| Formula | Space group | System | Method | Remark | Atomic volume [Å³/atom] | measured |
|---|---|---|---|---|---|---|
| Sr5Bi2OSe | P4/mmm | - | MACE-MPA-0 (machine-learned potential) | - | 32.4 | - |
| CuO | P42/mmc | +0.75% biaxial strain in the (110) plane | PBEsol | - | 10.8 | unstrained CuO (C2/c): volume = 10.13 Å³/atom (diffraction) |
| In2CoSn | F-43m | - | BEEF-vdW | - | 21.9 | - |
| monoclinic Ag₂NiPbO₄ | P2/m, No. 10 | - | r²SCAN | not the ground state | 14.0 | - |
| tetragonal ordered YTa₀.₅Nb₀.₅Sn | P4̄m2, No. 115 | - | PET-MAD-S 1.6 (machine-learned potential) | - | 24.0 | - |
| tetragonal LaMnNP | P4/nmm, No. 129 | spins alternating (110) planes | r²SCAN | - | 15.0 | - |
| monoclinic AgCrTe₂ | Cm, No. 8 | - | MACE-MPA-0 (machine-learned potential) | not the ground state | 26.8 | - |
| rhombohedral LiYbS₂ | R3̄m, No. 166 | - | BEEF-vdW | - | 19.7 | - |
| LiCa5Zn5Sn | Imm2 | - | HSE06 | - | 24.3 | - |
| Cd2Ta2O7 | C2/m | - | r²SCAN | - | 15.6 | Cd2Ta2O7 (Fd-3m): volume = 12.71 Å³/atom (diffraction) |
| NiAs-type TiS | - | - | r2SCAN+SOC | - | 14.8 | volume = 15.18 Å³/atom (diffraction) |
| monoclinic PbZn₄S₂Te₃ | Cm, No. 8 | - | PET-OMAD-S (machine-learned potential) | - | 26.5 | - |
| trigonal InBNSb | P3m1, No. 156 | - | SevenNet-0 (machine-learned potential) | doubtful: it relaxed to a cell whose proportions differ from the given one's by over 8% | 16.1 | - |
| orthorhombic Zr₃Ga₃Al₂ | Pmmm, No. 47 | +0.75% biaxial strain in the (100) plane | r2SCAN-L | - | 18.3 | - |
| trigonal Hf₂Zr₃N₄ | P3̄m1, No. 164 | +3% biaxial strain in the (0001) plane | r²SCAN | - | 13.7 | - |
| cubic MoMnAs | P4̄3m, No. 215 | +1.5% uniaxial strain along [110] | HSE06 | - | 15.0 | - |
| Rh2Co8Ni | C2/m | - | r²SCAN | - | 11.5 | - |
| hexagonal La₃CuZrS₇ | P6₃, No. 173 | - | r²SCAN | - | 24.1 | - |
| trigonal Sn₃S₄Te₂ | P3m1, No. 156 | +1% biaxial strain in the (0001) plane | rev-vdW-DF2 | - | 26.1 | - |
| monoclinic La₃In₄Ge₂ | C2/m, No. 12 | - | PBEsol | - | 26.6 | - |
| tetragonal YUO₄ | P4/mmm, No. 123 | +2.4% biaxial strain in the (001) plane | PBEsol | - | 12.8 | - |
| rhombohedral HgGa₄P₄Te | R3m, No. 160 | - | PBEsol | - | 22.4 | - |
| V2CrMo | P4/mmm | - | MACE-MPA-0 (machine-learned potential) | - | 13.6 | - |
| monoclinic ordered MgGeSe₁.₅Te₁.₅ | Cm, No. 8 | -2% biaxial strain in the (001) plane | rev-vdW-DF2 | - | 26.5 | - |
| Mg2CuScSe4 | I-4 | at 6 GPa | PBEsol | - | 22.8 | - |
| orthorhombic La₄HF₃Cl₈ | Imm2, No. 44 | - | r2SCAN+D3(BJ) | - | 23.8 | - |
| tetragonal Sc₃AuIn₂ | P4/mmm, No. 123 | - | PBEsol | - | 20.8 | - |
| CaLu3Se4 | Cmmm | - | HSE06 | - | 22.9 | - |
| NbNi7 | Fm-3m | - | PBEsol | - | 11.2 | - |
| orthorhombic Co₅CuTi₆ | Cmmm, No. 65 | +1% biaxial strain in the (100) plane | r²SCAN | doubtful | 13.7 | - |
| Mg2Sc6O | Fm-3m | - | SCAN+rVV10 | - | 20.8 | - |
| cubic Ti₃Sn | Pm3̄m, No. 221 | -1.6% biaxial strain in the (001) plane | vdW-DF2 | - | 18.8 | - |